Computed values

According to DFT-LDA, Ba2TiPdO6 (space group Fm-3m) has a formation energy of -2.64 eV per atom.
According to PET-OMAD-S (machine-learned potential), BeMg3Te4 (space group Cm) has a formation energy of -0.67 eV per atom.
At the DFT-LDA level, CaMo2O4 (space group I41/amd) (remark: doubtful: it includes the strain energy of another functional's geometry) shows a formation energy of -2.20 eV per atom.
According to DFT (PBEsol), CaMg5P4 (space group P-3m1) has a formation energy of -0.81 eV per atom.
At the DFT (PBEsol) level, Cs4HFBr2 (space group P2/m) shows a formation energy of -1.64 eV per atom.
According to DFT (PBEsol), V3PdN (space group Pm-3m) has a formation energy of -0.73 eV per atom.
According to r2SCAN meta-GGA, In4NP2Sb (space group P-4m2) has a formation energy of -0.11 eV per atom.
According to HSE06 hybrid DFT, CsScTe2 (space group C2/c) has a formation energy of -1.36 eV per atom.
At the DFT-LDA level, In2Hf2O7 (space group C2/m) (remark: doubtful: it includes the strain energy of another functional's geometry) shows a formation energy of -2.76 eV per atom.
At the HSE06 hybrid DFT level, YTiO (space group P4/nmm) shows a formation energy of -1.93 eV per atom.
According to DFT (PBEsol), Hf4SnC2As (space group P-6m2) has a formation energy of -0.95 eV per atom.
At the RPA@r2SCAN level, LiPbN (space group P63mc) shows a formation energy of -0.02 eV per atom.
At the HSE06 hybrid DFT level, InGa4N2As3 (space group R3m) (remark: doubtful: it includes the strain energy of another functional's geometry) shows a formation energy of -0.14 eV per atom.
At the DFT (PBEsol) level, AgLaYAl (space group F-43m) shows a formation energy of -0.29 eV per atom.
At the DFT (PBEsol) level, FeAlGa (space group Fdd2) shows a formation energy of -0.29 eV per atom.
At the optB86b-vdW level, SrTa2O6 (space group P-31m) shows a formation energy of -3.21 eV per atom.
At the HSE06 hybrid DFT level, RuCu3Al4 (space group Cmmm) shows a formation energy of -0.43 eV per atom.
According to HSE06 hybrid DFT, Ni6GeSi2 (space group P-6) (remark: doubtful: it includes the strain energy of another functional's geometry) has a formation energy of -0.51 eV per atom.
At the r2SCAN meta-GGA level, HfNb3O6 (space group R-3) shows a formation energy of -2.90 eV per atom.
At the DFT (PBEsol) level, MgZrRuCu (space group P4mm) shows a formation energy of -0.20 eV per atom.
According to HSE06 hybrid DFT, H4SnNI3 (space group R3) has a formation energy of -0.54 eV per atom.
At the HSE06 hybrid DFT level, YFe2SiP (space group I4mm) shows a formation energy of -0.46 eV per atom.
According to r2SCAN meta-GGA, MgBeSi2P4 (space group I-4) has a formation energy of -0.44 eV per atom.
At the rSCAN level, BiInSb2Se6 (space group Imm2) (remark: doubtful: it includes the strain energy of another functional's geometry) shows a formation energy of -0.14 eV per atom.
According to SOGGA, ordered Mg0.5Hg0.5Te (space group Amm2) has a formation energy of -0.38 eV per atom.
At the r2SCAN meta-GGA level, Zr2NbVN4 (space group P3m1) shows a formation energy of -1.47 eV per atom.
According to DFT (PBEsol), ordered Zn0.75Hg0.25S0.75Te0.25 (space group Pmm2) has a formation energy of -0.55 eV per atom.
According to rev-vdW-DF2, ordered In0.2Ga0.6Al0.2As (space group R3m) (remark: doubtful: it includes the strain energy of another functional's geometry) has a formation energy of -0.30 eV per atom.
At the OFR2 level, Mg5SSe4 (space group Immm) shows a formation energy of -1.37 eV per atom.
According to r2SCAN+rVV10+SOC, TaVSn2 (space group I4mm) has a formation energy of 0.01 eV per atom.
At the MACE-MPA-0 (machine-learned potential) level, L12 Ni3Sn (space group Pm-3m) shows a formation energy of -0.18 eV per atom. Measurements on Ni3Sn (P63/mmc) find a formation enthalpy of -93.8 kJ/mol.
According to r2SCAN meta-GGA, TaHfCN (space group R3m) has a formation energy of -1.26 eV per atom.